Simulation summary

Formula  Symmetry  Case  Theory  Remark  Result  experimental value
Ta2WRu9  P4/mmm  -0.5% biaxial strain in the (001) plane  GGA-PBEsol  -  cell volume per atom 14.1 Å³ per atom  -
Ge2ZrHfO6  P4/mmm  -  MACE-MPA-0 (machine-learned potential)  without LO-TO splitting  highest Γ-point phonon frequency 795 cm^-1  -
SrAl4  I4/mmm  -0.8% biaxial strain in the (100) plane  DFT-LDA  -  cell volume per atom 21.0 Å³ per atom  -
GeBiSbTe4  R3m  +2% biaxial strain parallel to (0001)  HSE  doubtful: the step to a band edge, which was taken from another method's bands, may not hold here  computed band gap E_g 0.25 eV  unstrained GeBiSbTe4 (trigonal, R-3m): band gap = 0.2 eV
FeB-type ZrSi  -  -  revTPSS  -  electronic DOS in a window of about ±0.2 eV centered on the Fermi energy 0.250 states/eV per atom  -
anatase TiO2  I41/amd  at 12 GPa  GGA-PBEsol  -  cell volume per atom 10.7 Å³ per atom  TiO2 (I41/amd) at ambient pressure: volume = 11.17 Å³/atom (diffraction)
Sn2Cd2S3Te  Pmmm  -  DFT-LDA  -  cell volume per atom 23.0 Å³ per atom  -
Fe4Pd2PtMn  Pmmm  -  LDA (VWN)  -  total density of states (TDOS) at E_F 0.994 states/eV per atom; spin polarization near the Fermi level -57.16 %; largest on-site spin moment 3.304 μ_B  -
ZrTiSe2Te2  P2/m  -0.8% biaxial strain in the (001) plane  DFT-LDA  -  cell volume per atom 24.5 Å³ per atom  -
Zn4MgHf  Pmma  -0.75% biaxial strain parallel to (001)  GGA-PBE  -  longest center-to-vertex distance in the Hf coordination polyhedron 3.181 Å; out-of-plane strain normal to (001) 0.531 %  -
Al5GaN6  P31m  -  GGA-PBEsol  -  orientationally averaged effective hole mass (harmonic average) 0.623 m_0  -
rhombohedral Bi  R-3m  -1% biaxial strain in the (0001) plane  GGA-PBEsol  -  cell volume per atom 34.2 Å³ per atom  unstrained Bi (R-3m): volume = 35.07 Å³/atom (78 K, diffraction)